Simulation summary

We ran PET-OMat-S (machine-learned potential) on Au4CuIn2Sn (space group #25) (remark: without LO-TO splitting) and found that its top zone-centre optical mode is 151 cm^-1.

When InGaAlSb3 (space group #44) (under +4.5% shear between [010] and [100]) is calculated with GGA-PBE (remark: without LO-TO splitting), the top zone-centre optical mode is 308 cm^-1.

We ran r2SCAN+rVV10 on SnGeO2 (space group P4/nmm) (-3% biaxial strain in the (001) plane) (remark: without LO-TO splitting) and found that its top zone-centre optical mode is 590 cm^-1.

We ran GGA-PBEsol on AcH2 (space group Fm-3m) (remark: without LO-TO splitting) and found that its top zone-centre optical mode is 947 cm^-1.

When w-BN (space group P63mc) (+0.75% biaxial strain in the (0001) plane) is calculated with PBE+D3(BJ) (remark: without LO-TO splitting), the top zone-centre optical mode is 1113 cm^-1. In the lab, unstrained BN (hexagonal, P63/mmc) shows a highest zone-centre phonon of 1370 cm⁻¹ (Lorentz oscillator parameters from literature infrared data).

We ran optB88-vdW on chalcopyrite AIS (-3% (110) biaxial strain) (remark: without LO-TO splitting) and found that its top zone-centre optical mode is 314 cm^-1.

We ran GGA-PBE on TeP2 (space group #194) (remark: without LO-TO splitting) and found that its top zone-centre optical mode is 472 cm^-1.

When HgZnSeTe (space group P3m1) (on the lattice of CdZnSeTe) is calculated with SevenNet-l3i5 (machine-learned potential) (remark: without LO-TO splitting), the top zone-centre optical mode is 168 cm^-1.

We ran SCC-DFTB (tight binding) on hcp elemental silver (+1.2% (10-10) biaxial strain) (remark: without LO-TO splitting) and found that its top zone-centre optical mode is 106 cm^-1.

When alpha-caesium chloride (-1.5% (111) biaxial strain) is calculated with GGA-PBEsol (remark: without LO-TO splitting), the top zone-centre optical mode is 104 cm^-1. Experiment gives CsCl (Pm-3m) a highest zone-centre phonon of 101 cm⁻¹ (film, far-infrared transmission).

When CuPt-ordered GaAlAs2 (uniaxially strained by -2.25% along [0001], zero transverse strain) is calculated with GGA-PBE (remark: without LO-TO splitting), the top zone-centre optical mode is 365 cm^-1.

We ran MACE-MPA-0+D3(BJ) (machine-learned potential) on layered lithium cobaltate (space group #166) (remark: without LO-TO splitting) and found that its top zone-centre optical mode is 558 cm^-1. In the lab, it shows a highest zone-centre phonon of 595 cm⁻¹ (rhombohedral layered, Raman spectroscopy).

When Th2Zn (space group #140) is calculated with GGA-PBEsol (remark: without LO-TO splitting), the top zone-centre optical mode is 159 cm^-1.

We ran GGA-PBE on PbGe (space group #216) (in the PbSn lattice) (remark: without LO-TO splitting) and found that its top zone-centre optical mode is 121 cm^-1.

We ran CHGNet 0.3.0 (machine-learned potential) on cadmium selenate (space group #63) (remark: without LO-TO splitting) and found that its top zone-centre optical mode is 794 cm^-1.

When Nb2VRe (space group #10) (+2% uniaxial deformation along [010]) is calculated with PET-OMat-S (machine-learned potential) (remark: without LO-TO splitting), the top zone-centre optical mode is 282 cm^-1.

We ran GGA-PBE on CaMn2PAs (space group #156) (remark: without LO-TO splitting) and found that its top zone-centre optical mode is 340 cm^-1.

When zirconium orthogermanate (space group #119) (under 6 GPa pressure) is calculated with GGA-PBEsol (remark: without LO-TO splitting), the top zone-centre optical mode is 750 cm^-1. Experiment gives ZrGeO4 (I41/a) at ambient pressure a highest zone-centre phonon of 802 cm⁻¹ (powder, Raman spectroscopy).

When HfZr2NbSe8 (space group #25) is calculated with SevenNet-l3i5 (machine-learned potential) (remark: without LO-TO splitting), the top zone-centre optical mode is 235 cm^-1.

We ran GGA-PBE on cubic tricobalt tetraoxide (+4.5% (001) biaxial strain) (remark: doubtful; without LO-TO splitting) and found that its top zone-centre optical mode is 585 cm^-1. Measurements on unstrained Co3O4 (spinel, Fd-3m) find a highest zone-centre phonon of 691 cm⁻¹ (312 K, A1g, Raman-active modes only).

When GeCO4 (space group #216) is calculated with GGA-PBE (remark: without LO-TO splitting), the top zone-centre optical mode is 1216 cm^-1.

We ran GGA-PBEsol on Zn2SeTe (space group R3m) (remark: without LO-TO splitting) and found that its top zone-centre optical mode is 212 cm^-1.

When WMoSe4 (space group #187) (+1.5% (0001) biaxial strain) is calculated with PET-MAD-S 1.6+D3(BJ) (machine-learned potential) (remark: without LO-TO splitting), the top zone-centre optical mode is 349 cm^-1.

We ran PET-OMat-S (machine-learned potential) on Mn2CuZn (space group #123) (remark: not the ground state; without LO-TO splitting) and found that its top zone-centre optical mode is 219 cm^-1.

When Cd2PI (space group #156) is calculated with MACE-MPA-0 (machine-learned potential) (remark: without LO-TO splitting), the top zone-centre optical mode is 294 cm^-1.

We ran PET-OMat-S (machine-learned potential) on germanium carbide (space group #166) (in the SiC lattice) (remark: without LO-TO splitting) and found that its top zone-centre optical mode is 1038 cm^-1.

We ran PET-OMAD-S (machine-learned potential) on PbSi3C4 (space group #156) (remark: without LO-TO splitting) and found that its top zone-centre optical mode is 882 cm^-1.

We ran GGA-PBE on rubidium hydroxide (space group #63) (+2% (001) biaxial strain) (remark: without LO-TO splitting) and found that its top zone-centre optical mode is 3703 cm^-1.

We ran SevenNet-0 (machine-learned potential) on Fe2CoPt3Ni2 (space group #65) (remark: without LO-TO splitting) and found that its top zone-centre optical mode is 226 cm^-1.

We ran PBE+D3(BJ) on 1T-hafnium(IV) selenide (space group #164) (-0.5% uniaxial deformation along [11-20]) (remark: without LO-TO splitting) and found that its top zone-centre optical mode is 221 cm^-1.

We ran GFN1-xTB (tight binding) on a sheet of WMoS4 (+1% biaxial strain in its plane) (remark: without LO-TO splitting) and found that its top zone-centre optical mode is 427 cm^-1.

We ran GGA-PBE on InScAl2O6 (space group #14) (+1% (001) biaxial strain, out-of-plane dimension fixed) (remark: without LO-TO splitting) and found that its top zone-centre optical mode is 758 cm^-1.